monoclinic terbium oxyhydroxide (10-1) surface, outermost layer H, subsurface O, from the bulk band edges / HSE (remark: 4f levels left out) / ionization energy 6.38 eV
tetragonal HfZr₃O₈ (001) surface (space group I-42m), outermost layer 2 O, subsurface HfZr, from the bulk band edges / HSE / ionization energy 8.98 eV
MnAlCrO₄ spinel (110) surface (space group Imma), outermost layer half a plane of Mn, subsurface 2 O, from the bulk band edges / HSE / ionization energy 5.40 eV
rhombohedral Tm₆ReO₁₂ (14-50) surface (space group R-3), outermost layer Tm₂O₂ (out of Tm₆ReO₈), subsurface 2 O, Tm₄ReO₆ (out of Tm₆ReO₈) and 2 O, from the bulk band edges / r²SCAN (remark: 4f levels left out) / ionization energy 2.30 eV
rhombohedral CdZnTe₂ (01-18) surface (space group R3m), outermost layer CdZnTe, subsurface Te, from the bulk band edges / HSE / ionization energy 5.50 eV
SrAg2MnV2O8 (space group C2/c), (110) surface, ending in O (out of AgVO2) over O, AgO, V, AgVO (out of AgVO2) and O, from the bulk band edges / r2SCAN+U / ionization energy 6.60 eV
triclinic Cr₂XeF₁₀ (001) surface (space group P-1), outermost layer F, subsurface CrF, F, F, Xe and F, from the bulk band edges / r2SCAN+U+rVV10 / ionization energy 8.19 eV
tetragonal silicon ditelluride (SiTe₂) (space group I-42d), (110) surface, outermost layer SiTe₂, subsurface SiTe₂, from the bulk band edges / HSE / ionization energy 5.88 eV
high-pressure clinoenstatite (MgSiO3) (space group C2/c), (110) surface, ending in O over Mg, from the bulk band edges / HSE / ionization energy 8.58 eV
tetragonal Hg-1212 (Ba₂CaCu₂HgO₆) (space group P4/mmm), (101) surface, outermost layer CuO, subsurface Ba, from the bulk band edges / r²SCAN / ionization energy 3.34 eV
Ca4V2O9 (space group P-3c1), (10-10) surface, ending in 2 Ca over O, from the bulk band edges / HSE / ionization energy 4.40 eV
monoclinic lanthanum orthophosphate (001) surface, outermost layer O, subsurface 2 O, from the bulk band edges / HSE / ionization energy 8.52 eV
Cu2CdSnSe2S2 (space group Fmm2), (100) surface, ending in CdSnS2 over Cu2Se2, from the bulk band edges / r²SCAN / ionization energy 5.11 eV
monoclinic C₈H₁₀K₂N₂Zn (010) surface (space group C2/c), outermost layer 2 H, subsurface half a plane of H and 2 C, from the bulk band edges / r2SCAN+rVV10 / ionization energy 5.71 eV
tetragonal Cu₃In₃SiSe₈ (102) surface (space group P-4), outermost layer Se, subsurface Cu and In₂Se₃, from the bulk band edges / r2SCAN+rVV10 / ionization energy 5.47 eV
rhombohedral Ba₄CaS₅ (10-110) surface (space group R-3m), outermost layer Ba₄CaS₅, subsurface Ba₄CaS₅, from the bulk band edges / r2SCAN+rVV10 / ionization energy 4.62 eV
monoclinic lead fluoride sulfate (Pb₂(SO₄)F₂) (space group C2/c), (20-1) surface, outermost layer O₂F, subsurface Pb, from the bulk band edges / r²SCAN / ionization energy 6.59 eV
SrGeO3 (space group Pm-3m), (211) surface, ending in half a plane of O over SrGeO, from the bulk band edges / HSE / ionization energy 7.50 eV
monoclinic Zr₂(PO₄)₂(SeO₄) (space group Cc), (001) surface, outermost layer ZrO, subsurface O, from the bulk band edges / HSE / ionization energy 9.14 eV
orthorhombic La₃BiSe₆ (110) surface (space group Cmc2₁), outermost layer Se, subsurface La, from the bulk band edges / r2SCAN+rVV10 / ionization energy 5.37 eV
Sc2GeO5 (space group C2/c), (001) surface, ending in half a plane of O over GeO, Sc, half a plane of O and O, from the bulk band edges / r²SCAN / ionization energy 8.13 eV
trigonal Sr₃HfTi₂O₉ (01-11) surface (space group P-3m1), outermost layer HfTi₂O₆, subsurface Sr₃O₃, from the bulk band edges / HSE / ionization energy 6.73 eV
orthorhombic calcium tin oxide (CaSnO₃) (space group Cmcm), (011) surface, outermost layer O, subsurface O and O, from the bulk band edges / HSE / ionization energy 8.43 eV; vs measured: CaSnO3 (Pnma): ionisation energy 8.207 eV (film, 17 nm, in situ UPS)
trigonal Li₂CeP₂ (0001) surface (space group P-3m1), outermost layer Li, subsurface P, from the bulk band edges / r²SCAN / ionization energy 3.81 eV
orthorhombic K₂InCl₅·H₂O (100) surface (space group Pnma), outermost layer 2 H, subsurface O, Cl and 2 Cl, from the bulk band edges / r²SCAN / ionization energy 7.24 eV
trigonal Ca₂VO₃ (10-10) surface (space group P-3m1), outermost layer CaO, subsurface VO, from the bulk band edges / r2SCAN+U / ionization energy 3.63 eV
orthorhombic manganese(II) orthosilicate (Mn₂SiO₄) (space group Pnma), (110) surface, outermost layer 2 O, subsurface SiO, from the bulk band edges / r2SCAN+U / ionization energy 6.39 eV
CoSnO3 (space group R3c), (11-20) surface, ending in O over O and O, from the bulk band edges / r2SCAN+U / ionization energy 7.06 eV
triclinic Cu₄Ga₃AlSe₈ (112) surface (space group P1), outermost layer Cu₂Ga₂Se₄, subsurface Cu₂GaAlSe₄, from the bulk band edges / HSE / ionization energy 5.69 eV
cubic In₇AlSb₈ (100) surface (space group F-43m), outermost layer half a plane of In, subsurface 4 Sb, from the bulk band edges / r2SCAN+rVV10 / ionization energy 4.52 eV
monoclinic AgHfO(PO₄) (space group C2/c), (100) surface, outermost layer O, subsurface O and AgHfOP, from the bulk band edges / r²SCAN / ionization energy 6.50 eV
monoclinic titanium(IV) oxysulfate (TiO(SO₄)) (space group C2/c), (001) surface, outermost layer O, subsurface 3 O, from the bulk band edges / r²SCAN / ionization energy 9.65 eV